{"compound": "MnVSe3", "space_group": "P21/m", "method": "rVV10", "cell volume per atom [Å^3/atom]": 20.2}
{"compound": "ordered Ga0.5Al0.5BAs2", "space_group": "P1, triclinic", "method": "PBEsol", "cell volume per atom [Å^3/atom]": 18.1}
{"compound": "YbPtAs", "space_group": "P-62m, hexagonal", "system": "at 6 gigapascals", "method": "MACE-MPA-0 (machine-learned potential)", "cell volume per atom [Å^3/atom]": 18.1}
{"compound": "Be2C", "space_group": "Fm-3m", "method": "LAK", "cell volume per atom [Å^3/atom]": 6.7, "experiment": "volume = 6.77 Å³/atom (diffraction)"}
{"compound": "PbSn2Te3", "space_group": "P-3m1, trigonal", "method": "PBEsol", "cell volume per atom [Å^3/atom]": 31.9}
{"compound": "HfTiNbSn", "space_group": "P4mm", "system": "-0.8% biaxial strain in the (001) plane", "method": "r²SCAN+SOC", "cell volume per atom [Å^3/atom]": 19.3}
{"compound": "BiMoN3", "space_group": "Ama2, orthorhombic", "system": "-1% [100] uniaxial strain", "method": "SevenNet-l3i5 (machine-learned potential)", "cell volume per atom [Å^3/atom]": 16.3}
{"compound": "Mg4LaAl3", "space_group": "P4/mmm", "method": "vdW-DF-C09", "cell volume per atom [Å^3/atom]": 24.0}
{"compound": "Nb2Cr3Mo", "space_group": "R-3m, rhombohedral", "method": "r²SCAN+rVV10", "cell volume per atom [Å^3/atom]": 14.5}
{"compound": "TaNbInC", "space_group": "P-3m1", "method": "OFR2", "cell volume per atom [Å^3/atom]": 15.5}
{"compound": "K3Na2AuO2Te", "space_group": "P-4m2, tetragonal", "system": "biaxially strained by +2% in the (001) plane", "method": "HSE06", "cell volume per atom [Å^3/atom]": 27.8}
{"compound": "FeNi3", "space_group": "I4/mmm, tetragonal", "method": "HSE06", "cell volume per atom [Å^3/atom]": 11.2, "experiment": "FeNi3 (Pm-3m): volume = 11.14 Å³/atom (diffraction)"}